Simulation summary

HfWTi2Si4 (hafnium tungsten titanium silicide) (Pm, No. 6), [100] axis strained uniaxially by +0.8% | DFT-PBEsol | lattice constant a 5.038 Å | lattice constant b 3.696 Å | lattice constant c 6.436 Å | density 7.905 g/cm³ | mean distance to the nearest neighbour 2.490 Å | shortest distance from Si to its first shell of neighbours 2.401 Å
IrPtNi2Si4 (Pm) | DFT-r2SCAN (remark: doubtful: it includes the strain energy of another functional's geometry) | formation energy -0.6 eV/atom
hafnium(IV) silicate (F-43m, No. 216), in the TiSiO4 lattice | DFT-PBE | calculated band gap 4.9 eV; vs experiment: unstrained HfSiO4 (amorphous): band gap = 6.0 eV
hexagonal close-packed elemental ruthenium, biaxially strained by -1% in the (0001) plane | optB88-vdW | calculated band gap 0.0 eV; vs experiment: unstrained Ru (P63/mmc): band gap = 0 eV (a metal, no gap)
dicesium mercury tetrabromide (P2_1, No. 4), in the Cs2HgI4 lattice | DFT-PBEsol | mean electron effective mass 0.60 m_e
HfPtSi (hafnium platinum silicide) (F-43m, No. 216) | DFT-PBEsol | bulk modulus 177 GPa
In3PAs2 (I-4m2, No. 119) | PET-OMat-S (machine-learned potential) | shear modulus (Hill average) 27.58 GPa | Young's modulus (Hill average) 70.18 GPa | elastic constant C11 94.36 GPa | elastic constant C12 20.44 GPa | elastic constant C13 39.21 GPa | elastic constant C33 75.53 GPa
intermetallic NiCu2 (I4/mmm, No. 139), biaxially strained by +1.6% in the (001) plane | PET-MAD-S 1.6 (machine-learned potential) | energy relative to the unstrained cell 2.409 meV/atom | mean in-plane stress, positive in tension 2.035 GPa
Nb2CSi (R-3m, No. 166), 10 GPa | DFT-r2SCAN | density of states within about 0.2 eV of the Fermi level 0.543 states/eV per atom | mean Fermi velocity 4.578 10⁵ m/s
ordered MgSn0.5Ge0.5O3 (R3, No. 146) | rigid-ion Morse (force field) | lowest optical phonon at the zone centre (negative if imaginary) 179.6 cm⁻¹
lithium calcium aluminium fluoride (P-31m, No. 162) | RPBE (remark: doubtful: it includes the strain energy of another functional's geometry) | energy relative to the P-31c order 311.8 meV/atom
TiW2NbSi4 (titanium tungsten niobium silicide) (Pmm2, No. 25) | PET-OMat-S (machine-learned potential) | volume 15 Å³/atom
ordered ZnIn0.5Al1.5O4 (R-3m, No. 166) | PBE+D3(BJ) (remark: doubtful: it includes the strain energy of another functional's geometry) | formation energy -2.3 eV/atom
B3 aluminium antimonide | GW (G₀W₀@PBE) | calculated smallest direct gap 2.097 eV; vs experiment: smallest direct gap = 2.2 eV (Gamma-point gap)
intermetallic CoRu (P6_3/mmc, No. 194) | DFT-PBEsol (remark: doubtful) | mean Fermi velocity 3.155 10⁵ m/s
ordered Sn0.5Si0.5C (P3m1, No. 156), biaxially strained by +2.4% in the (0001) plane | DFT-HSE06 | calculated smallest direct gap 2.509 eV